| compound | space group | system | measured | method | remark | result |
|---|---|---|---|---|---|---|
| ZrTiSi4 | P21/m | Hf substituting for Zr, 1 in 4 | - | DFT-PBE | - | DOS near E_F (about ±0.4 eV) 0.278 states/eV per atom |
| Pd3Pt5 intermetallic | I4/mmm | - | - | DFT-PBEsol | doubtful | DOS near E_F (about ±0.4 eV) 1.519 states/eV per atom |
| CSi7 | P-4m2 | P dopant on a C site, 1 out of 4 | - | DFT-PBE | - | DOS near E_F (about ±0.4 eV) 0.107 states/eV per atom |
| NbWS3Se | P3m1 | Mo dopant on a Nb site, 1 out of 4 | - | GFN1-xTB (tight binding) | - | DOS near E_F (about ±0.4 eV) 0.393 states/eV per atom |
| osmium selenide OsSe2 | Pa-3 | S dopant on a Se site, 1 out of 16 | - | DFT-PBE | doubtful | DOS near E_F (about ±0.4 eV) 0.082 states/eV per atom |
| Pd4SiGe3 | I4mm | - | - | rSCAN | - | DOS near E_F (about ±0.4 eV) 0.249 states/eV per atom |
| titanium iridium platinum silicide Ti2IrPtSi4 | Pm | Hf dopant on a Ti site (site 1 of 2), with 25% hafnium and +1.5% equibiaxial strain parallel to (100) in the ordered crystal's frame | - | DFT (LDA) | - | DOS near E_F (about ±0.4 eV) 0.446 states/eV per atom |
| Ba2CuO2Se | P4/mmm | P dopant on an O site, 1 out of 8 | - | DFT-PBE | doubtful | DOS near E_F (about ±0.4 eV) 0.340 states/eV per atom |
| InGa2Sn3 intermetallic | I-4m2 | - | - | DFT-PBEsol | - | DOS near E_F (about ±0.4 eV) 0.572 states/eV per atom |
| tin platinum selenide SnPt2Se6 | P-3m1 | P dopant on a Se site (site 1 of 3), 1 out of 24 | - | r2SCAN+D3(BJ) | - | DOS near E_F (about ±0.4 eV) 0.130 states/eV per atom |
| CaCu5-type LaNi5 | P6/mmm | - | - | DFT-PBEsol | - | DOS near E_F (about ±0.4 eV) 1.079 states/eV per atom; spin polarization around the Fermi energy -27.72 %; largest atomic spin magnetic moment 0.316 μB |
| tungsten molybdenum nitride WMoN2 | P6_3/mmc | +0.75% biaxial strain in the (0001) plane, indexed on the ordered cell | - | AM05 | - | DOS near E_F (about ±0.4 eV) 0.424 states/eV per atom |
| C15 NbCr2 | Fd-3m | Ta dopant on a Nb site, 1 out of 8 | - | DFT-PBEsol | doubtful | DOS near E_F (about ±0.4 eV) 1.012 states/eV per atom |
| Y2AlSi2 | C2/m | neutral Y-on-Al antisite, under +1.5% of biaxial strain in the (001) plane, 35-atom cell | - | DFT-PBEsol | - | DOS near E_F (about ±0.4 eV) 0.452 states/eV per atom |
| ZrTiSn2 intermetallic | Pmn2_1 | As dopant on a Sn site (10-fold site), 1 out of 16 | - | DFT (r2SCAN) | - | DOS near E_F (about ±0.4 eV) 0.518 states/eV per atom |
| MoGeSi | I4mm | neutral C interstitial, 27-atom cell | - | DFT-PBE | - | DOS near E_F (about ±0.4 eV) 0.238 states/eV per atom |
| Heusler TiCo2Sn | Fm-3m | - | ordered moment 1.03 μB (for Co, Moment per Co) | WC | - | DOS near E_F (about ±0.4 eV) 0.518 states/eV per atom; spin polarization around the Fermi energy 8.44 %; largest atomic spin magnetic moment 0.993 μB |
| MoO3 | Pm-3m | - | - | PBE+rVV10L | doubtful | DOS near E_F (about ±0.4 eV) 0.194 states/eV per atom |
| Ti2SiGe | Pmmm | neutral Ti vacancy (site 1 of 2), 32-atom cell | - | DFT-PBE | - | DOS near E_F (about ±0.4 eV) 0.696 states/eV per atom |
| Zr2CuSe4 | I41/amd | neutral Cu-on-Se antisite, 28-atom cell | - | DFT-PBE | - | DOS near E_F (about ±0.4 eV) 0.429 states/eV per atom |
| Si4GeSn3 | P2 | Sb dopant on a Sn site (next to 2 Si and 2 Sn), 1 out of 12 | - | DFT (LDA) | doubtful | DOS near E_F (about ±0.4 eV) 0.152 states/eV per atom |
| Ti8C5 | R-3m | - | - | DFT (r2SCAN) | - | DOS near E_F (about ±0.4 eV) 0.467 states/eV per atom |
| Ta2Nb2TiC5 | Cm | neutral C vacancy (site 4 of 5), 30-atom cell | - | DFT-PBE | - | DOS near E_F (about ±0.4 eV) 0.327 states/eV per atom |
| tungsten molybdenum nitride WMo3N4 | P-3m1 | - | - | DFT (r2SCAN) | - | DOS near E_F (about ±0.4 eV) 0.354 states/eV per atom |
| HfSSe | P-6m2 | - | - | SCAN | - | DOS near E_F (about ±0.4 eV) 0.141 states/eV per atom |
| WMoTe2S2 | - | sheet | - | DFT-PBEsol | - | DOS near E_F (about ±0.4 eV) 0.250 states/eV per atom |
| rock-salt ZrN | Fm-3m | - | - | DFT-PBE | - | DOS near E_F (about ±0.4 eV) 0.339 states/eV per atom |
| Mg2AsH | P4/mmm | Te substituting for As, 1 in 8 | - | DFT-PBEsol | - | DOS near E_F (about ±0.4 eV) 0.066 states/eV per atom |
| GeSi2C2Sn | P3m1 | neutral Ge vacancy (site 2 of 2), 48-atom simulation cell | - | rev-vdW-DF2 | - | DOS near E_F (about ±0.4 eV) 0.087 states/eV per atom |
| Ni3S4 | Fd-3m | - | - | DFT-PBE | - | DOS near E_F (about ±0.4 eV) 0.607 states/eV per atom |
| iron nickel oxide Fe3NiO4 | Pm-3m | - | - | revTPSS | - | DOS near E_F (about ±0.4 eV) 0.725 states/eV per atom; spin polarization around the Fermi energy -95.70 %; largest atomic spin magnetic moment 3.686 μB |
| 1T-TiS2 | - | Al dopant on a Ti site, 1 out of 9 | - | rev-vdW-DF2 | - | DOS near E_F (about ±0.4 eV) 0.190 states/eV per atom |